Computed values

Formula, Symmetry, System, experiment, Theory, Remark, Result
2H delafossite CuAlO₂, -, "neutral aluminum-on-copper antisite, periodic cell with 32 atoms", -, PBEsol, -, calculated largest gap near EF 0.764 eV; calculated gap between the highest occupied and lowest unoccupied levels 0.000 eV
orthorhombic HfZr₃O₈, "Pmm2, orthorhombic", "neutral missing zirconium atom (site 1 of 2), periodic cell with 24 atoms", -, PBE, -, calculated largest gap near EF 3.405 eV; calculated gap between the highest occupied and lowest unoccupied levels 0.000 eV
tetragonal RbNaH₂, "P4/mmm, tetragonal", "cesium incorporated on the rubidium sublattice, 1 out of 8", -, PBE0@PBE, -, calculated largest gap near EF 3.537 eV; calculated gap between the highest occupied and lowest unoccupied levels 3.537 eV
monoclinic TaNbO₅, "Pm, monoclinic", "molybdenum incorporated on the niobium sublattice, 1 out of 4", -, AM05, "doubtful: the moment doesn't fit the electron count, so bands are partly filled on this k-mesh", calculated largest gap near EF 1.197 eV; calculated gap between the highest occupied and lowest unoccupied levels 0.000 eV
SnGeHf2O6, -, "Nb substituting for Hf in a sheet, 1 in 6", -, LAK, -, calculated largest gap near EF 2.205 eV; calculated gap between the highest occupied and lowest unoccupied levels 0.000 eV
MgH₂O₂, -, isolated sheet, -, HSE06@PBE, -, calculated largest gap near EF 4.941 eV; calculated gap between the highest occupied and lowest unoccupied levels 4.941 eV
wurtzite CdS, -, "bromine incorporated on the sulfur sublattice, 25% Br doping", undoped CdS (P63mc): band gap = 2.58 eV (at 1.3 K), HSE06, -, calculated largest gap near EF 0.843 eV; calculated gap between the highest occupied and lowest unoccupied levels 0.000 eV
triclinic Be₂ZnCd₃Te₆, "P1, triclinic", -, -, HSE06@PBE, -, calculated largest gap near EF 2.265 eV; calculated gap between the highest occupied and lowest unoccupied levels 2.265 eV
K2ClBr, R-3m, "S substituting for Cl, 1 in 7", -, HSE06+D3(BJ), -, calculated largest gap near EF 2.883 eV; calculated gap between the highest occupied and lowest unoccupied levels 2.087 eV; total spin magnetic moment of the cell 1 Bohr magnetons; maximum spin magnetic moment on a single atom 0.514 Bohr magnetons
tetragonal ZrHfO₄, "P-4m2, tetragonal", -, -, HSE06@PBE, -, calculated largest gap near EF 6.304 eV; calculated gap between the highest occupied and lowest unoccupied levels 6.304 eV
rhombohedral VS₂O₈, "R3, rhombohedral", "neutral lithium in an interstitial position, periodic cell with 33 atoms", -, HSE06, doubtful, calculated largest gap near EF 1.175 eV
β-Si3N4, P63/m, "Ga substituting for Si, 16.7% Ga", undoped Si3N4 (amorphous): band gap = 5.0 eV (298 K), HSE06, -, calculated largest gap near EF 5.038 eV; calculated gap between the highest occupied and lowest unoccupied levels 0.000 eV
chalcopyrite AgGaSe₂, -, -, "band gap = 1.8 eV (chalcopyrite, 298 K)", PBE, -, calculated largest gap near EF 0.213 eV; calculated gap between the highest occupied and lowest unoccupied levels 0.213 eV
monoclinic SnGe₂SiO₈, "C2, monoclinic", "antimony incorporated on the germanium sublattice, 1 out of 4", -, HSE06@PBE, -, calculated largest gap near EF 2.344 eV; calculated gap between the highest occupied and lowest unoccupied levels 1.232 eV; total spin magnetic moment of the cell 1 Bohr magnetons; maximum spin magnetic moment on a single atom 0.183 Bohr magnetons
AlPS4, P-42c, -, -, LDA, -, calculated largest gap near EF 2.210 eV; calculated gap between the highest occupied and lowest unoccupied levels 2.210 eV
GeTiO₃, -, "aluminum incorporated on the germanium sublattice in a sheet, 1 out of 6", -, HSE03, -, calculated largest gap near EF 2.135 eV; calculated gap between the highest occupied and lowest unoccupied levels 0.082 eV; total spin magnetic moment of the cell 1 Bohr magnetons; maximum spin magnetic moment on a single atom 0.154 Bohr magnetons
rhombohedral CdGeO₃, "R-3c, rhombohedral", "silicon incorporated on the germanium sublattice, 1 out of 8", -, r2SCAN, -, calculated largest gap near EF 1.930 eV; calculated gap between the highest occupied and lowest unoccupied levels 1.930 eV
low kalsilite (KAlSiO₄), -, "nitrogen incorporated on the oxygen sublattice (2-fold site), 12.5% N doping", -, HSE03, -, calculated largest gap near EF 3.794 eV; calculated gap between the highest occupied and lowest unoccupied levels 0.587 eV; total spin magnetic moment of the cell 1 Bohr magnetons; maximum spin magnetic moment on a single atom 0.579 Bohr magnetons
triclinic SiO₂, "P1, triclinic", "boron incorporated on the silicon sublattice (site 3 of 4), 1 out of 8", "undoped SiO2 (amorphous, fused silica): band gap = 9.0 eV (298 K)", revPBE, -, calculated largest gap near EF 5.852 eV; calculated gap between the highest occupied and lowest unoccupied levels 0.354 eV
rhombohedral SrSnF₄, "R-3m, rhombohedral", -, -, HSE06@PBE, -, calculated largest gap near EF 4.629 eV; calculated gap between the highest occupied and lowest unoccupied levels 4.629 eV
orthorhombic SnGeO₄, "Pmn2₁, orthorhombic", "silicon incorporated on the tin sublattice, 1 out of 4", -, PBE0@PBE, -, calculated largest gap near EF 3.921 eV; calculated gap between the highest occupied and lowest unoccupied levels 3.921 eV
monoclinic CdSnO₃, "C2/m, monoclinic", -, CdSnO3 (perovskite): band gap = 3.0 eV, HSEsol, -, calculated largest gap near EF 2.191 eV; calculated gap between the highest occupied and lowest unoccupied levels 2.191 eV
tetragonal Zn₅Se₄Te, "I-4m2, tetragonal", -, -, PBEsol+U, -, calculated largest gap near EF 1.076 eV; calculated gap between the highest occupied and lowest unoccupied levels 1.076 eV
HfSnSe4, P-3m1, -, -, HSE03, -, calculated largest gap near EF 0.755 eV; calculated gap between the highest occupied and lowest unoccupied levels 0.755 eV
monoclinic Y₂TaNbO₈, "C2, monoclinic", "phosphorus incorporated on the oxygen sublattice (site 2 of 4), 12.5% P doping", -, r2SCAN, -, calculated largest gap near EF 0.791 eV; calculated gap between the highest occupied and lowest unoccupied levels 0.000 eV
trigonal Mg₂CdZn₃S₆, "P3m1, trigonal", "neutral missing sulfur atom (site 6 of 6), periodic cell with 36 atoms", -, mBJ, -, calculated largest gap near EF 2.538 eV; calculated gap between the highest occupied and lowest unoccupied levels 2.538 eV
rhombohedral Ge₃Si₃N₈, "R3, rhombohedral", "carbon incorporated on the nitrogen sublattice (next to 3 Si), 1 out of 16", -, PBEsol, -, calculated largest gap near EF 1.405 eV; calculated gap between the highest occupied and lowest unoccupied levels 0.776 eV
monoclinic SnSSe, "C2, monoclinic", -, "SnSSe (alloy, P-3m1): band gap = 1.59 eV (nanostructure, diffuse reflectance)", HSEsol, -, calculated largest gap near EF 1.204 eV; calculated gap between the highest occupied and lowest unoccupied levels 1.204 eV
trigonal Ge₅Si₃, "P3m1, trigonal", -, -, PBEsol, -, calculated largest gap near EF 0.322 eV; calculated gap between the highest occupied and lowest unoccupied levels 0.322 eV
orthorhombic GaAl₃As₄, "Amm2, orthorhombic", "neutral gallium interstitial, periodic cell with 64 atoms", "undoped Ga0.25Al0.75As (alloy, F-43m): band gap = 2.0 eV (300 K, indirect, Schottky barrier photoresponse)", r2SCAN, -, calculated largest gap near EF 1.308 eV; calculated gap between the highest occupied and lowest unoccupied levels 0.000 eV
rhombohedral In₃GaP₄, "R3m, rhombohedral", "neutral lithium in an interstitial position, periodic cell with 32 atoms", "In0.75Ga0.25P (P63mc): band gap = 1.6 eV (nanostructure, 10 K, photoluminescence assigned to band-to-band emission)", PBEsol, -, calculated largest gap near EF 0.508 eV; calculated gap between the highest occupied and lowest unoccupied levels 0.000 eV
monoclinic Mg₂GaAl₃O₈, "C2/m, monoclinic", "neutral missing oxygen atom (next to 2 Al, 1 Ga and 1 Mg), periodic cell with 28 atoms", -, PBE0@PBE, -, calculated largest gap near EF 4.242 eV; calculated gap between the highest occupied and lowest unoccupied levels 4.242 eV